Computed values

compound  symmetry  case  theory  remark  result  measured
zinc blende ZnS  -  biaxial ε_∥ = -1%, (001) plane  DFT-PBEsol  -  strain-induced change in total energy 1.168 meV/atom; mean in-plane normal stress in the tension-positive convention -0.972 GPa  -
Pd3PtGe4  Pm  -  MACE-MPA-0 (machine-learned potential)  -  V/N 16.6 Å^3/atom  -
SnIn3  Cmmm  -  DFT (LDA)  without LO-TO splitting  ω_max(Γ) 118 cm⁻¹  -
AlVLi2O4  P2/m  -  DFT-PBE  -  computed E_g 0.00 eV  -
MoCsH3  Pm-3m  -  LAK  doubtful: it includes the strain energy of another functional's geometry  heat of formation 0.23 eV per atom  -
ZnMnS2  Cm  (010) plane strained biaxially by +1.5%, remaining dimensions unchanged  PET-OMat-S (machine-learned potential)  -  strain-induced change in total energy 4.194 meV/atom; mean in-plane normal stress in the tension-positive convention 2.054 GPa  -
2H delafossite AlAgO2  -  biaxial ε_∥ = +1%, (0001) plane  DFT-PBEsol  -  V/N 11.1 Å^3/atom  unstrained AlAgO2 (P63/mmc): volume = 11.09 Å³/atom (diffraction)
TiZrBiNaO6  Cm  -  DFT-PBE  doubtful  orientationally averaged effective hole mass (harmonic average) 1.765 m₀  -
Ti2SiGe  Pmmm  under uniaxial strain of -3% in the [001] direction  DFT-PBEsol  -  lattice parameter a 3.667 Å; unit cell dimension b 3.792 Å; c-axis length 4.231 Å; volumetric mass density 5.545 g/cc; average distance from each atom to its closest neighbor 2.637 Å; minimum first-shell distance around Ge 2.637 Å  -
WAs  I41md  on the lattice of NbAs  DFT-PBEsol  -  computed E_g 0.00 eV  -
awaruite (FeNi3)  -  under uniaxial strain of +1% in the [001] direction  DFT (LDA)  -  V/N 10.3 Å^3/atom  unstrained FeNi3 (Pm-3m): volume = 11.14 Å³/atom (diffraction)
YLiCs2F6  Fm-3m  -  DFT-PBEsol  doubtful  orientationally averaged effective hole mass (harmonic average) 1.548 m₀  -
NaHgAs3O6  R3  -  DFT (LDA)  doubtful  conduction-band effective mass 1.03 m₀  -
WTaC2  R-3m  under uniaxial strain of -1.2% in the [1-100] direction  DFT-PBE  -  mean Fermi speed 7.460 10⁵ m/s; strain-induced change in total energy 2.323 meV/atom; longitudinal stress in uniaxial tension (+) or compression (−) -5.674 GPa  -
Al2MoTi  Amm2  -  DFT-PBEsol  -  D(E) averaged from about 0.4 eV below to about 0.4 eV above E_F 0.770 states/eV per atom  -
trigonal Te  P3121  biaxial ε_∥ = +0.75%, (0001) plane  r2SCAN+D3(BJ)  -  strain-induced change in total energy 0.001 meV/atom; mean in-plane normal stress in the tension-positive convention 0.188 GPa  -